Simulation summary

With r2SCAN+D4, we obtain for As3PTeS4 in P-1 a theoretical density of 3.47 g/cc and an energy above the lowest-energy combination of other phases of 48 meV per atom. Calculations on Co2NTa4 in No. 227 with r2SCAN yield a computed band gap Eg of 0.00 eV. Calculations on GeHf3O7 in No. 160 with PBE yield a computed direct gap Eg^dir of 3.45 eV. Calculations on CsLi3S2 in No. 12 with r2SCAN yield a net spin moment of 0.00 μB/atom. With r2SCAN+rVV10, we obtain for Cl4CsRe in No. 123 a computed direct gap Eg^dir of 1.70 eV. With r2SCAN, we obtain for Cd2F5Na in No. 15 a ΔHf of -2.56 eV atom⁻¹. Calculations on MnNiS2 in No. 160 with r2SCAN yield a net spin moment of 0.76 μB/atom. Experiment gives Li2O7SrTa2 (I4/mmm) a volume of 11.83 Å³/atom (diffraction). With r2SCAN+rVV10, we obtain for layered perovskite Li2O7SrTa2 in No. 139 a volume per atom of 11.7 A^3/atom.